Calculations on Ta₂Se₃ (P2₁/m, monoclinic) with r2SCAN yield a volume of 20.3 Å^3/atom.

With PBEsol, we obtain for Pd13Si2 (P-1) a volume of 14.3 Å^3/atom.

Calculations on KNaTaNbO6 (Pmmm) with SevenNet-0 (machine-learned potential) yield a volume of 13.0 Å^3/atom.

Calculations on CaGaI₃ (C2/m, monoclinic) with PET-OMAD-S (machine-learned potential) yield a volume of 39.1 Å^3/atom.

Calculations on TlBr (P63/mmc) with PBEsol yield a volume of 35.1 Å^3/atom. Experimentally, TlBr (Pm-3m) has a volume of 31.52 Å³/atom (diffraction).

Calculations on ordered Sn₀.₅Ge₀.₅Se₂ (C2/c, monoclinic) with HSE06+D3 yield a volume of 24.9 Å^3/atom.

With PET-OMat-S (machine-learned potential), we obtain for NbNiAl₂ (I4̄m2, tetragonal) a volume of 14.8 Å^3/atom.

With r2SCAN, we obtain for CsKC2N10O4 (P1) a volume of 15.3 Å^3/atom.

With PET-OMat-S (machine-learned potential), we obtain for Ti₃GaN (P4/mbm, tetragonal) a volume of 13.9 Å^3/atom.

Calculations on Zr₃PdHg₄ (I4/mmm, tetragonal) with MACE-MPA-0 (machine-learned potential) yield a volume of 20.8 Å^3/atom.

With PBEsol, we obtain for Y₄SiGeS₂ (I4̄m2, tetragonal) a volume of 22.4 Å^3/atom.

With r²SCAN-L, we obtain for HfZrWIr (F4̄3m, cubic) a volume of 18.0 Å^3/atom.

Calculations on ZrTaCSn (P3̄m1, trigonal) with r2SCAN yield a volume of 16.8 Å^3/atom.

Calculations on CdGePAs (Cc, monoclinic) with HSE06 yield a volume of 23.8 Å^3/atom.

With r2SCAN, we obtain for PdSe₂ (Pa3̄, cubic) a volume of 20.2 Å^3/atom. Experiment gives PdSe2 (Pbca) a volume of 21.20 Å³/atom (diffraction).

Calculations on Y₄ZnPdAu₂Al₈ (Cm, monoclinic) with PET-MAD-S 1.6 (machine-learned potential) yield a volume of 19.2 Å^3/atom.

With PBEsol, we obtain for CuGaSTe (Cc) a volume of 22.4 Å^3/atom.

Calculations on LaHCl₂ (R3m, rhombohedral) with r²SCAN+D3(BJ) yield a volume of 22.7 Å^3/atom.

With HISS, we obtain for Sc₂PtNiZn₄ (Amm2, orthorhombic) a volume of 16.3 Å^3/atom.

With r2SCAN, we obtain for YLuLa₆O₂ (Pmma, orthorhombic) a volume of 27.7 Å^3/atom.

With HSE06, we obtain for ZnHfN₂ (P3m1, trigonal) a volume of 12.1 Å^3/atom.

Calculations on MgLaNO (Pmc21) with PBEsol yield a volume of 16.1 Å^3/atom.

Calculations on Hf₄Zr₄CN (C2/m, monoclinic) with PBEsol yield a volume of 18.3 Å^3/atom.

With PET-MAD-S 1.6 (machine-learned potential), we obtain for MgNb₂Rh₃ (P4/mmm, tetragonal) a volume of 15.4 Å^3/atom.